DFT results

When Na3TlF6 [No. 146] is calculated with DFT-r2SCAN, the high-frequency relative permittivity is 2.10.
We ran G0W0 from r2SCAN (with r2SCAN's spin-orbit coupling added) on Ge2ON2 [Cmc21] and found that its theoretical direct QP gap (G₀W₀+SOC) is 5.18 eV and its theoretical G0W0+SOC direct–fundamental gap difference is 0.15 eV.
We ran r2SCAN+rVV10 on Ta3O7F [No. 38] (remark: without LO-TO splitting) and found that its highest-frequency Γ mode without LO–TO splitting is 971 1/cm.
When TcRuAl2 [No. 129] is calculated with DFT-r2SCAN, the electrical resistivity due to phonon scattering at room temperature in the direction of highest conductivity, calculated with r²SCAN is 18.06 μΩ·cm, the resistivity ratio of the least conductive to the most conductive direction at the r2SCAN level is 3.77, the r2SCAN electron-phonon resistivity at 77 K in the Ziman approximation is 2.99 μΩ·cm, the temperature coefficient of the phonon-limited resistivity at room temperature in r2SCAN is 0.382 % per K, the τ_Drude (300 K, r2SCAN) is 16.6 fs and the r2SCAN plasma frequency is 3.51 eV.
As measured, CuFeO2 (delafossite, R-3m) has a band gap of 1.5 eV. We ran r2SCAN+U on 2H-CuFeO2 [No. 194] and found that its theoretical energy gap is 0.93 eV.
When NaLa3Zn4I2 [No. 166] is calculated with DFT-r2SCAN, the highest magnetic moment on any atom is 0.05 μB, the net magnetization is 0.00 T, the magnitude of the spin polarization at the Fermi level is 17 % and the E(lowest non-FM order) − E(FM) is 14 meV per magnetic atom.
We ran DFT-HSE06 on MoRe3Al2B4 [No. 38] and found that its net spin moment is 0.00 μB per atom.
We ran r2SCAN+rVV10 with independent particles and G0W0's gap, at long wavelengths on NaSnTeI [No. 129] and found that its independent-particle birefringence Δn in the long-wavelength limit is 1.544 and its static refractive index in the independent-particle approximation is 4.24.
When CuWO2(AsO4) [Pnma] is calculated with r2SCAN with independent particles and HSE06's gap, where absorption reaches 1 per μm (remark: by direct transitions alone, 0.11 eV above the indirect gap), the photon energy at α = 1 × 10⁴ cm⁻¹ is 2.80 eV.
When RbPS2Cl2 [No. 15] is calculated with r2SCAN+rVV10, the E_form is -0.99 eV atom⁻¹.
When SrHf4(PO4)6 [R-3] is calculated with DFT-r2SCAN, the net spin moment is 0.00 μB per atom.
We ran DFT-r2SCAN on CsRbSeO4 [No. 63] and found that its V/N is 21.7 A^3/atom.
When Cs2MgSiO4 [No. 36] (temperature: 300) is calculated with Boltzmann equation in PET-MAD, on a structure that the potential relaxed and DFT didn't, the wave-like tunneling fraction of κL at room temperature from the Boltzmann transport equation with a machine learning potential is 14 %, the 4-phonon scattering normalised by total scattering for heat-transporting modes at room temperature (phonon Boltzmann equation, MLFF) is 14 % and the phonon mean free path at 50% cumulative lattice thermal conductivity at room temperature (BTE, machine-learning potential) is 3.5 nm.
As measured, LaIrAs (I41md) has an electron–phonon coupling constant of 0.58 (by McMillan's formula, review quoting the group's 2014 measurements). We ran linear response in PBEsol on LaIrAs [No. 109] and found that its electron-phonon coupling constant λ is 0.88.
We ran DFT (LDA) on H2S [Fmm2] and found that its TD-DFT reflectivity R at λ = 58.4 nm is 2.9 %, its TD-DFT reflectivity R at λ = 30.4 nm is 0.07 %, its TDDFT absorption depth at 58.4 nm is 23.1 nm, its TDDFT absorption depth at 30.4 nm is 454.6 nm and its ratio of the absorption depth at 30.4 nm to that at 58.4 nm is 19.7.
We ran DFT-r2SCAN on YIr2 [P63/mmc] and found that its energy relative to competing phases is -151 meV atom⁻¹ and its DOS(EF) is 0.23 per eV per atom.